| crystal | space group | case | experiment | theory | remark | theoretical minimum direct band gap [eV] |
|---|---|---|---|---|---|---|
| trigonal Ga2PAs | P3m1 | - | GaP0.5As0.5 (alloy, F-43m): smallest direct gap = 2.04 eV (polycrystal, 1e+17 carriers per cm³, 300 K, electroreflectance) | GW (G0W0@LDA) | - | 1.263 |
| alpha-stannous oxide | - | -2% biaxial strain parallel to (001) | unstrained SnO (P4/nmm): smallest direct gap = 2.27 eV | rVV10 | - | 2.067 |
| trigonal PbCd5Se6 | P3m1 | +1.2% biaxial strain parallel to (0001) | - | HSE06@PBE | - | 1.558 |
| orthorhombic InB2N3 | Cmcm | - | - | HSE06@PBE | - | 2.039 |
| trigonal GaBP2 | P3m1 | - | - | HSE03 | - | 1.539 |
| NaLaTi2O6 | P4/mmm | - | - | DFT-PBE | - | 2.156 |
| BeO | F-43m | - | BeO (wurtzite, P63mc): band gap = 10.5 eV (approximate value) | DFT (LDA) | - | 7.586 |
| rhombohedral BaSr2TiCrO8 | R3m | - | - | hybrid DFT (HSE06) | - | 2.744 |
| orthorhombic InBAsP | Pmn21 | -2.4% (001) biaxial strain, out-of-plane dimension fixed | - | HSE06@PBE | - | 0.828 |
| triclinic Li3AlAs2Mo2O14 | P-1 | -2.4% uniaxial strain parallel to [001] | - | DFT-PBE | - | 2.818 |
| cubic thallium hexachlorostannate | Fm-3m | - | - | HSE06@PBE | - | 3.732 |
| rutile SnO2 | P42/mnm | - | band gap = 3.6 eV (300 K, optical) | PBEsol+D3(BJ) | - | 0.579 |
| hexagonal ZrHfS4 | P-6m2 | in the ZrMoS4 lattice | - | r2SCAN+rVV10 | doubtful: the gap is so narrow that the bands may be crossed or inverted | 0.947 |
| rhombohedral ScGaZnO4 | R3m | - | - | PBEsol+U | - | 2.653 |
| tetragonal silicon(IV) sulfide | I-42d | - | - | DFT-PBE | - | 3.320 |
| triclinic In2Ga5As7 | P1 | - | - | DFT-PBE | - | 0.186 |
| cubic Al3GaSb4 | P-43m | +2% (001) biaxial strain, out-of-plane dimension fixed | - | DFT-PBEsol | - | 0.484 |
| rhombohedral SiGe | R-3m | - | - | DFT-PBE | - | 0.822 |
| monoclinic zirconium(IV) selenide | P21/c | - | ZrSe2 (P-3m1): smallest direct gap = 1.61 eV | r2SCANh | - | 1.329 |
| beta-trisilicon tetranitride | P63/m | +2.4% uniaxial strain parallel to [1-100] | unstrained Si3N4 (c (cubic), Fd-3m): band gap = 4.8 eV | DFT (r2SCAN) | - | 5.239 |
| Sr2Zn3As2O2 | I4/mmm | - | - | DFT-PBE | - | 0.769 |
| monoclinic lithium beryllium silicate | Pc | +0.75% uniaxial strain parallel to [010] | - | HSE06@PBE | - | 8.173 |
| Mo2SSe3 | - | freestanding sheet | - | rev-vdW-DF2 | - | 1.523 |
| cubic barium monoselenide | Fm-3m | in the BaS lattice | unstrained BaSe (NaCl structure, Fm-3m): smallest direct gap = 3.66 eV (2 K, at X) | HSEsol | - | 2.719 |
| trigonal In5GaTe2Se4 | P3m1 | +1.5% uniaxial strain parallel to [11-20] | - | PBE+D3(BJ) | doubtful: the gap is so narrow that the bands may be crossed or inverted | 0.177 |
| zinc-blende InP | F-43m | - | band gap = 1.35 eV (sphalerite, at Γ) | GW (G0W0@PBE) | - | 0.888 |
| orthorhombic Zr3SiO8 | Pmm2 | - | - | DFT-PBEsol | - | 2.992 |
| orthorhombic In2Ga2AlN5 | C2221 | under uniaxial strain of +1% in the [010] direction, other dimensions fixed | - | HSE06@PBE | - | 1.578 |
| trigonal Ga3Al5As8 | P3m1 | P3m1 configuration, 12% heteroatomic pairs | - | PBEsol+D3(BJ) | - | 0.893 |
| rhombohedral sodium yttrium tetrafluoride | R-3m | - | - | optB86b-vdW | - | 6.728 |
| rutile TiO2 | P42/mnm | -0.5% biaxial strain in the (001) plane | unstrained TiO2 (rutile, P42/mnm): smallest direct gap = 3.2 eV | GW (G0W0@PBEsol) | - | 3.359 |
| monoclinic BiSbTe3 | C2 | - | - | DFT-PBE | - | 0.489 |